{"compound": "MnCoPdNi", "space_group": "No. 47", "method": "PBE", "bulk modulus [GPa]": 152}
{"compound": "CoCuGe2", "space_group": "No. 31", "method": "PBEsol", "bulk modulus [GPa]": 141}
{"compound": "ordered In0.5Ga0.5AlSe3", "space_group": "No. 146", "method": "LDA", "bulk modulus [GPa]": 75}
{"compound": "ordered Cd0.25Mg0.25Zn0.5O", "space_group": "No. 6", "method": "MACE-MPA-0 (machine-learned potential)", "bulk modulus [GPa]": 108}
{"compound": "TaMoN2", "space_group": "No. 164", "method": "PET-OMat-S (machine-learned potential)", "bulk modulus [GPa]": 341}
{"compound": "IrCuAl2", "space_group": "P63mc", "method": "PET-OMat-S (machine-learned potential)", "bulk modulus [GPa]": 143}
{"compound": "Hf2PS2Cl", "space_group": "Pm", "method": "SevenNet-l3i5+D3(BJ) (machine-learned potential)", "bulk modulus [GPa]": 37}
{"compound": "TiMn2Sn", "space_group": "No. 40", "method": "MACE-MPA-0 (machine-learned potential)", "bulk modulus [GPa]": 77}
{"compound": "MgTa2O6", "space_group": "No. 38", "method": "r²SCAN", "bulk modulus [GPa]": 63, "measured": "MgTa2O6 (P42/mnm): bulk modulus 205.8 GPa (powder, high-pressure synchrotron X-ray diffraction)"}
{"compound": "IrRuRh3NiAl6", "space_group": "No. 69", "method": "SevenNet-l3i5 (machine-learned potential)", "bulk modulus [GPa]": 196}
{"compound": "BeCoNiGe", "space_group": "No. 216", "method": "PBEsol", "bulk modulus [GPa]": 205}
{"compound": "NiCuAg", "space_group": "No. 63", "method": "EAM (force field)", "bulk modulus [GPa]": 117}